First-principles data

G0W0@r²SCAN, with r²SCAN's spin-orbit correction gives GeTe2 [I-42d] (light: sun, lifetime: 1, gap: G0W0, bands: semilocal) a calculated cell absorber E_g of 0.79 eV. Measurements on GeTe2 (phase not stated) find an optical gap of 0.81 eV (film, annealed at 160 °C, partly crystallised, Tauc plot).

HSE06, without spin-orbit coupling predicts that Er3ScS6 [P21/m] (remark: 4f levels left out) has a calculated cell absorber E_g of 1.82 eV.

HSE06, with r²SCAN's spin-orbit correction predicts that ScRhTe [F-43m] has a calculated cell absorber E_g of 0.99 eV.

HSE06, with r²SCAN's spin-orbit correction predicts that ordered ZnSe0.8S0.2 [R3m] has a calculated cell absorber E_g of 2.43 eV. Experimentally, ZnSe0.8S0.2 (P63mc) has a band gap of 2.84 eV (nanostructure, UV-vis absorption edge).

HSE06, with r²SCAN's spin-orbit correction gives Ti3Sn7O20 [Cmmm] a calculated cell absorber E_g of 3.71 eV.

HSE06, with r²SCAN's spin-orbit correction gives 2H-WTe2 a calculated cell absorber E_g of 1.05 eV. Experiment gives WTe2 (1T' monolayer, Pmn21) a band gap of 0.06 eV (monolayer, film, ARPES).

HSE06, with r²SCAN's spin-orbit correction predicts that YZnAsO [P4/nmm] has a calculated cell absorber E_g of 1.72 eV. Experimentally, YZnAsO (P4/nmm) has a band gap of 1.9 eV (optical).

HSE06, without spin-orbit coupling gives NdZnAsO [P4/nmm] (remark: 4f levels left out) a calculated cell absorber E_g of 1.60 eV. When it is measured, the band gap is 1.9 eV (optical).

HSE06, with r²SCAN's spin-orbit correction gives half-Heusler TiPtSn [F-43m] a calculated cell absorber E_g of 1.22 eV.

HSE06, with r²SCAN's spin-orbit correction gives orthorhombic ZnSnN2 [Pna21] a calculated cell absorber E_g of 1.36 eV.

HSE06, with r²SCAN's spin-orbit correction gives YAlTe3 [Cmc21] a calculated cell absorber E_g of 1.39 eV.

HSE06, with r²SCAN's spin-orbit correction gives CuCd2GaTe4 [I-42m] a calculated cell absorber E_g of 1.14 eV.